Calculated properties

indium(II) telluride (#225) / PBEsol+D3 / calculated bandgap energy 0.00 eV [measured: InTe (I4/mcm): band gap 0.22 eV (polycrystal, optical absorption)]
hcp scandium (#194), -4.5% uniaxial strain along [0001], other dimensions held / DFT-PBEsol / ρλ perpendicular to the c-axis 13.32 10⁻¹⁶ Ω m² / bulk resistivity × MFP, c direction 4.786 10⁻¹⁶ Ω m² / energy difference ΔE with respect to the unstrained lattice 16.74 meV atom⁻¹ / stress along the uniaxial loading direction (positive for tension) -5.311 GPa